Calculated properties

When AlTi4N3 (P63/mmc) is measured, the volume is 11.33 Å³/atom (diffraction).
Q: What does r²SCAN give for AlTi4N3 [P63/mmc]?
A: The volume per atom is 11.2 Å³ per atom.

Task: estimate the HSE06+D3 result for I1 In1 [No. 63].
Answer: calculated electronic band gap 1.30 eV

Q: What does r²SCAN give for scheelite-type SrMoO4 [I41/a]?
A: The clamped-ion dielectric permittivity ε(∞) is 3.46.

Experiment gives CrB2 (P6/mmm) a bulk modulus of 230 GPa (powder, high-pressure X-ray diffraction).
Q: What does r2SCAN+D3 give for AlB2-type CrB2 [P6/mmm]?
A: The B0 is 236 GPa.

Experimentally, Co2B (I4/mcm) has a = 5.016, c = 4.221 Å (C16 type).
Q: What does r²SCAN give for Co2B [I4/mcm]?
A: The length of lattice vector a is 4.920 Å and the cell parameter along the c axis is 4.260 Å.

When MoO3 (Pnma) is measured, the formation enthalpy is -745.3 kJ/mol (298 K, Kubaschewski thermochemical tables).
Q: What does rVV10 give for α-MoO3 [Pnma]?
A: The formation energy from the elements is -2.08 eV/atom.

Experimentally, Cl2 Nb1 S2 (C2/m) has a band gap of 1.89 eV (single crystal, 298 K, indirect, optical absorption).
Q: What does B3LYP give for Cl2 Nb1 S2 [No. 12] (based on the r²SCAN-rVV10 crystal structure) (remark: it relaxed far from the starting structure)?
A: The calculated electronic band gap is 2.82 eV.

Q: What does revTPSS give for Bi1 Er1 O9 W2 [No. 62] (remark: 4f levels left out)?
A: The calculated Eg^dir is 3.12 eV.

Q: What does optB88-vdW give for AgPd(IO3)3 [P-1]?
A: The length of lattice vector a is 7.237 Å, the b-axis lattice constant is 8.063 Å, the cell parameter along the c axis is 8.595 Å, the angle between the b and c axes is 63.45 °, the ∠(a, c) is 76.29 ° and the unit-cell parameter γ is 82.57 °.

Experimentally, ZnO (P63mc) has a zone-centre LO phonon of 591 cm⁻¹ (wurtzite, E1, Raman).
Q: What does PBE0 give for zincite (ZnO)?
A: The highest Γ-point phonon frequency including LO-TO splitting is 588 cm⁻¹.

As measured, Nb1 Se3 (P21/m) has a volume of 21.24 Å³/atom (diffraction).
Q: What does r2SCAN+rVV10 give for Nb1 Se3 [No. 11]?
A: The volume per atom is 21.8 Å³ per atom.

Task: estimate the PBEsol result for As1 Na1 Se2 [No. 61].
Answer: formation energy from the elements -0.51 eV/atom

Task: estimate the r2SCAN+D3 result for m-ZrO₂.
Answer: elastic constant C33 226 GPa, elastic constant C44 91.1 GPa and elastic constant C66 134 GPa

Q: What does HSE06 give for beta1-Ni₃Si?
A: The elastic constant C33 is 318 GPa, the elastic constant C44 is 160 GPa and the elastic constant C66 is 160 GPa.

Q: What does PBE give for natrotantite (Na₂Ta₄O₁₁)?
A: The formation energy from the elements is -2.73 eV/atom.

Q: What does r²SCAN give for trigonal Li₂ZrF₆ (remark: without LO-TO splitting)?
A: The maximum zone-center phonon frequency (no LO-TO splitting) is 579 cm⁻¹.

As measured, Eu1 Mg2 Sb2 (P-3m1) has a saturation moment per atom of 1.4 μB (trigonal CaAl2Si2-type, single crystal, in a saturating field, 1.8 K, isothermal magnetization up to 5.5 T).
Q: What does PBEsol give for Eu1 Mg2 Sb2 [No. 164]?
A: The magnetic moment per atom is 1.40 μB/atom.

Task: estimate the optB88-vdW result for D022 VNi₃ [No. 139].
Answer: magnetic moment per atom 0.00 μB/atom

In experiments on As1 K1 O5 Ti1 (Pna21), the static permittivity is 18.
Task: estimate the r2SCANh result for As1 K1 O5 Ti1 [No. 33].
Answer: ε(0) 17.0

Q: What does BLYP give for anatase TiO₂ [No. 141]?
A: The highest Γ-point phonon frequency including LO-TO splitting is 796 cm⁻¹.

When HfPtSn (F-43m) is measured, the volume is 20.94 Å³/atom (diffraction).
Q: What does OFR2 give for HfPtSn [F-43m]?
A: The volume per atom is 20.9 Å³ per atom.

Q: What does PBE give for helvite (Be₃Mn₄Si₃O₁₂S)?
A: The elastic constant C33 is 157 GPa, the elastic constant C44 is 51.9 GPa and the elastic constant C66 is 51.9 GPa.

Task: estimate the LDA result for alpha-quartz-type GaAsO₄ [No. 152].
Answer: B0 38 GPa

In experiments on Bi12SiO20 (I23), the C44 is 25 GPa (cubic, single crystal).
Q: What does r²SCAN give for sillenite-type Bi₁₂SiO₂₀?
A: The elastic constant C33 is 129 GPa, the elastic constant C44 is 22.6 GPa and the elastic constant C66 is 22.6 GPa.

Q: What does HSEsol give for C14 NbMn₂?
A: The Nb spin moment is 0.13 μB and the Mn spin moment is 3.82 μB.

Measurements on ZnCr2Se4 (Fd-3m) find a = 10.443 Å (cubic).
Task: estimate the r2SCAN+D3 result for spinel ZnCr₂Se₄ (remark: D3 may have made this false).
Answer: length of lattice vector a 10.468 Å

Experiment gives NaSi3BO8 (P-1) a bulk modulus of 69.8 GPa (triclinic feldspar, B ordered in T1o, single crystal, 300 K, high-pressure single-crystal X-ray diffraction).
Q: What does r2SCAN, Reuss's bound, as under hydrostatic pressure give for reedmergnerite (NaSi₃BO₈)?
A: The B0 is 71 GPa.

In experiments on Li2IrO3 (C2/m), the band gap is 0.34 eV (optical conductivity onset).
Q: What does B3LYP give for α-Li₂IrO₃?
A: The calculated Eg^dir is 1.99 eV.

In the lab, Li2In2SiSe6 (Cc) shows a volume of 25.07 Å³/atom (296 K, diffraction).
Q: What does HSEsol give for Li2In2SiSe6 [Cc]?
A: The volume per atom is 24.9 Å³ per atom.

Experiment gives SrSe (Fm-3m) a formation enthalpy of -385.8 kJ/mol, or -1.999 eV/atom (298 K).
Task: estimate the rev-vdW-DF2 result for rock-salt SrSe.
Answer: formation energy from the elements -2.14 eV/atom

Experiment gives Li1 N3 (C2/m) a formation enthalpy of 10.8 kJ/mol (298 K).
Task: estimate the HSEsol result for Li1 N3 [No. 12].
Answer: formation energy from the elements -0.12 eV/atom

Measurements on Hg3 Se4 Tl2 (C2/c) find an optical gap of 1.57 eV (at an unstated temperature).
Task: estimate the HSE06 result for Hg3 Se4 Tl2 [No. 15].
Answer: calculated Eg^dir 2.26 eV